DFT results

Within DFT (PBE), Sr2SnRuO6 [C2/m] is found to have a total magnetic moment per atom of 0.20 μB/atom.
HfCrC2 [R-3m] was studied in DFT-LDA, where its total magnetic moment per atom equals 0.00 μB/atom.
HfV2TiO8 [Pm] (at 8 GPa) was studied in HSE06 hybrid DFT, where its total magnetic moment per atom equals 0.17 μB/atom.
Within r2SCAN meta-GGA, CsPtNiF6 [Imma] is found to have a total magnetic moment per atom of 0.19 μB/atom.
Within DFT (PBEsol), Cr3SiP [P-42_1m] is found to have a total magnetic moment per atom of 0.16 μB/atom.
ordered Cd0.5Zn0.5Mn2O4 [F222] was studied in RPBE, where its total magnetic moment per atom equals 0.00 μB/atom.
Within DFT (PBEsol), Pd3Ni5 [P2/m] is found to have a total magnetic moment per atom of 0.56 μB/atom.
Within LAK, MnBi [P6_3/mmc] is found to have a total magnetic moment per atom of 1.91 μB/atom. Experimentally, it has a net moment of 2.05 μB/atom (at 5 K, by magnetometry, on a single crystal).
Cs2MnTe2 [Ibam] (ε = -4.5% along [010], all other strain components zero) was studied in DFT-LDA, where its total magnetic moment per atom equals 1.00 μB/atom.
Within HSE03, a 2D sheet of CoC2N2S2 (uniaxial ΔL/L_0 = +6% along the in-plane direction orthogonal to a shortest lattice vector) is found to have a total magnetic moment per atom of 0.14 μB/atom.
Y4MnIn [F-43m] was studied in DFT (PBE), where its total magnetic moment per atom equals 0.27 μB/atom.
CaMnSi [P4/nmm] (ε = +1.5% along [001], all other strain components zero) was studied in revPBE, where its total magnetic moment per atom equals 0.72 μB/atom.
Within TPSS, FeCoNi2 [F-43m] (at 9 GPa) is found to have a total magnetic moment per atom of 1.39 μB/atom.
FePtNi [P3m1] (+1% biaxial strain in the (0001) plane) was studied in DFT (PBEsol), where its total magnetic moment per atom equals 1.26 μB/atom.
Within r2SCAN meta-GGA, a 2D sheet of CrSBr (uniaxial ΔL/L_0 = +1.2% along the in-plane direction orthogonal to a shortest lattice vector) is found to have a total magnetic moment per atom of 1.00 μB/atom.
Cu2CoSnSe4 [C2] ((001) plane strained biaxially by +3%) was studied in DFT (PBEsol), where its total magnetic moment per atom equals 0.00 μB/atom.
LiMnO2 [Fddd] was studied in PBE+U, where its total magnetic moment per atom equals 0.00 μB/atom.
Within r2SCAN meta-GGA, NbFeB [P-62m] (remark: doubtful) is found to have a total magnetic moment per atom of 0.23 μB/atom.
NiWO4 [P2/c] (uniaxial strain ε = -3.6% along [001]) was studied in DFT (PBEsol), where its total magnetic moment per atom equals 0.33 μB/atom.
Zr4Mn2C [Fd-3m] was studied in DFT (PBE), where its total magnetic moment per atom equals 0.46 μB/atom.
Within DFT (PBEsol), CaNi5 [P6/mmm] is found to have a total magnetic moment per atom of 0.37 μB/atom.
Within DFT (PBEsol), MnFePdNi5 [Immm] ((010) plane strained biaxially by +1.2%) is found to have a total magnetic moment per atom of 1.22 μB/atom.
TiMn3Ag2O8 [Cmc2_1] was studied in PBE+U, where its total magnetic moment per atom equals 0.79 μB/atom.
FeCo2Pd [P4/mmm] was studied in DFT (PBE), where its total magnetic moment per atom equals 1.62 μB/atom.